Calculated properties

Compound, Space group, System, Method, Remark, Net moment [μB/atom], experimental value
VO, I-4m2, -, HISS, -, 0.00, -
MnFe2PdPt2, P4mm, -, r2SCAN, not the ground state, 1.94, -
NbZrTi2O8, P422, -, PBEsol, -, 0.08, -
ScTi2AlO6, R3, at the lattice parameters of ScTi2VO6, PBEsol, -, 0.20, -
Y2Mn3FeSi4, P-4m2, -, LDA, -, 0.59, -
Ru2IrCo3Ni2, Pmmm, -1.5% biaxial strain in the (001) plane, OFR2, -, 0.75, -
Ti4TaCrC4, P3m1, -, HISS, -, 0.27, -
Pd6CoNi2Sn3, C2/m, -, BLYP, -, 0.11, -
CrPt3, I4/mmm, ↑↓↑↓ spin order, AM05, -, 0.00, Cr0.25Pt0.75 (Pm-3m): saturation moment per atom = 0.63 μB (spontaneous magnetization)
Cd2EuSb2, P-3m1, -, rMS-RPBEl, -, 1.39, "saturation moment per atom = 1.4 μB (trigonal, single crystal, in a saturating field, 2 K, isothermal magnetisation)"
Na2CuF4, P2_1/c, biaxially strained by +2.4% in the (010) plane, HSE06, -, 0.14, -
CrPtGa, P3m1, -, MS2, -, 1.29, -